rev-vdW-DF2 run on trigonal Hf3 Se4 Te2 (P-3m1) finished: crystallographic density D_x = 7.692 g/cm3, nearest-neighbor distance averaged over all atoms = 2.719 Å, a-axis length = 3.795 Å, unit cell dimension c = 19.16 Å, mean distance d_avg of the 6 nearest atoms from the Hf site = 2.745 Å
SCAN run on monoclinic Al1 Ga1 In1 N3 (Cm) finished: conduction-band effective mass = 0.18 m_0
GGA-PBEsol run on tetragonal Al1 Ga1 N2 (P4/mmm), uniaxial strain ∥ [110]: +1% finished: energy relative to the unstrained structure = 0.742 meV/atom, longitudinal stress in uniaxial tension (+) or compression (−) = 2.741 GPa
GGA-PBE run on WSe2, sheet finished: formation energy from the elements = -0.56 eV/atom
GGA-PBEsol run on tetragonal Cs1 Mg1 Na1 Se2 (P-4m2) (remark: without LO-TO splitting) finished: highest phonon wavenumber at q = 0 (without LO–TO splitting) = 257 cm-1
GGA-PBE run on monoclinic Hf1 O3 Zn1 (Cm) finished: directionally averaged hole effective mass (harmonic mean) = 1.152 m_0
MACE-MPA-0 (machine-learned potential) run on monoclinic Ge1 Pd4 Si3 (Pm) finished: lowest ω_opt(Γ) (< 0 if imaginary) = 78.56 cm-1
GGA-PBEsol run on InGaN2 (Cm) finished: smallest first-neighbour distance of gallium = 1.912 Å, longest center-to-vertex distance in the Ga coordination polyhedron = 2.000 Å
PBE+D3(BJ) run on orthorhombic S8 V1 W3 (Pmm2), uniaxial strain ∥ [100]: +1.6% finished: mean density of states in a window of roughly ±0.4 eV centred on E_F = 0.235 states/eV per atom, energy relative to the unstrained structure = 2.870 meV/atom, longitudinal stress in uniaxial tension (+) or compression (−) = 3.410 GPa
r²SCAN run on ScPb2BiO6 (Pmm2) (remark: doubtful: the gap is so narrow that the bands may be inverted) finished: conduction-band effective mass = 0.56 m_0
GGA-PBE run on Ta2NbN3 (P-62m) finished: mean density of states in a window of roughly ±0.2 eV centred on E_F = 0.122 states/eV per atom
GGA-PBE run on rhombohedral Ag1 Al1 (R-3m) finished: mean density of states in a window of roughly ±0.2 eV centred on E_F = 0.358 states/eV per atom
GGA-PBE run on tetragonal Co1 Fe1 Ni1 (I4mm) finished: magnetic moment = 1.69 μB/atom; vs measured: Fe0.333Co0.333Ni0.333 (alloy, Fm-3m): saturation moment per atom = 1.702 μB (5 K, SQUID magnetometry)
r²SCAN run on trigonal Cd1 S1 Te5 Zn5 (P3m1) finished: θ_D from elastic constants = 218.8 K
HSE06@PBE run on KYS2 (R-3m) finished: computed lowest direct band-gap energy E_dir = 4.206 eV
GGA-PBEsol run on tetragonal La1 O4 Rb1 Ti1 (I4mm), ε_biax = -0.8% in the (100) plane finished: energy relative to the unstrained structure = 1.031 meV/atom, average in-plane stress (σ_xx + σ_yy)/2 (tensile > 0) = -1.137 GPa